trigonal AgI [P-3m1] by rVV10 -> lowest optical-branch frequency at the BZ center (negative for an imaginary mode) 31.88 cm⁻¹
monoclinic As4Ba2Mg2Sr [C2/m] by DFT-LDA (remark: doubtful: it includes the strain energy of another functional's geometry) -> energy of mixing ΔE_mix (reference states: Ba3Mg2As4 and Sr3Mg2As4, both in space group C2/m) -12.00 meV/atom
orthorhombic As3CaPPd2 [Imm2] by PET-MAD-S 1.6 (machine-learned potential) -> E_f -0.43 eV/atom
monoclinic NaTe [C2/m] by DFT-LDA -> atomic volume 28.0 Å3/atom
cubic AsRhTi [F-43m] by mBEEF -> E_f -1.05 eV/atom
cubic SiZn2 [Fm-3m], (001)-plane biaxial strain: +2% by GGA-PBEsol -> atomic volume 16.6 Å3/atom
hexagonal VZr2 [P6/mmm] by GGA-PBEsol -> elastic stiffness constant C12 91.52 GPa, elastic stiffness constant C13 46.73 GPa, elastic stiffness constant C33 237.8 GPa, elastic stiffness constant C44 21.36 GPa, largest on-site spin moment 1.371 μB, VRH Poisson's ratio 0.334
tetragonal Co4NiSc5 [P4/mmm], uniaxially strained by +0.8% along [100] by SevenNet-l3i5 (machine-learned potential) -> strain energy 0.333 meV/atom, uniaxial normal stress (compression negative) 0.860 GPa
tetragonal Br4Ge [I-42m] by r2SCAN+D3(BJ) -> atomic volume 34.6 Å3/atom; vs observed: Br4Ge (P21/c): volume = 34.68 Å³/atom (93 K, diffraction)
trigonal ReSeTe3Ti [P3m1], with the lattice vectors of TiZrSeTe3 by r2SCAN+rVV10 -> mean density of states in a window of roughly ±0.2 eV centred on E_F 0.561 states/eV per atom
orthorhombic KO2Rb [Imm2] by MS-PBEl -> atomic volume 22.5 Å3/atom
delta′-NNb [P6_3/mmc], (11-20)-plane biaxial strain: -0.5% by r2SCAN meta-GGA (remark: without LO-TO splitting) -> highest optical phonon frequency at Γ 673 cm⁻¹
SnGe2Si5 [I-42m] by HSE06 hybrid DFT -> unit-cell edge length a 5.638 Å, c-axis lattice parameter 11.24 Å, crystal density 3.758 g cm⁻³, avg. NN distance r_NN 2.398 Å
rhombohedral F6MgSn [R-3] by r2SCAN meta-GGA (remark: doubtful: two programs disagree under PBEsol) -> unit-cell edge length a 5.197 Å; vs observed: a = 5.31, c = 13.58 Å (LiSbF6 type)
cubic AlP by GGA-PBEsol -> calculated band gap E_g 1.45 eV; vs observed: band gap = 2.45 eV (300 K, indirect)
Na3AgF3Br [Pm-3m] by HSE06 hybrid DFT -> calculated band gap E_g 3.64 eV
monoclinic As2PSb3Sc6 [C2/m] by GGA-PBEsol -> atomic volume 21.7 Å3/atom
rhombohedral AlBiTeZn [R3m] by PET-OMat-S (machine-learned potential) -> E_f -0.18 eV/atom
orthorhombic AlN2Sc [Pmc2_1], uniaxially strained by +1.5% along [010] by TM -> strain energy 1.190 meV/atom, uniaxial normal stress (compression negative) 2.009 GPa
monoclinic Br3I3K2LiSc [Cm] by GGA-PBEsol -> relative permittivity ε_r (electronic contribution, averaged over directions) 4.045, zero-frequency electronic refractive index (directional average) 2.011
tetragonal CsKNa2S2 [P4mm] by r2SCAN meta-GGA -> atomic volume 28.3 Å3/atom
SrPdTe [P-6m2] by GGA-PBEsol -> elastic stiffness constant C13 26.69 GPa, elastic stiffness constant C33 76.50 GPa, elastic stiffness constant C44 23.79 GPa, directionally averaged bare plasma frequency 1.723 eV, unscreened plasma energy in the basal plane 1.860 eV, c-axis unscreened plasma energy 1.408 eV
monoclinic BaFMgO4P [C2/c] by TM -> atomic volume 13.2 Å3/atom
orthorhombic Ba2S3Sr [Immm] by SOGGA11 -> calculated band gap E_g 2.82 eV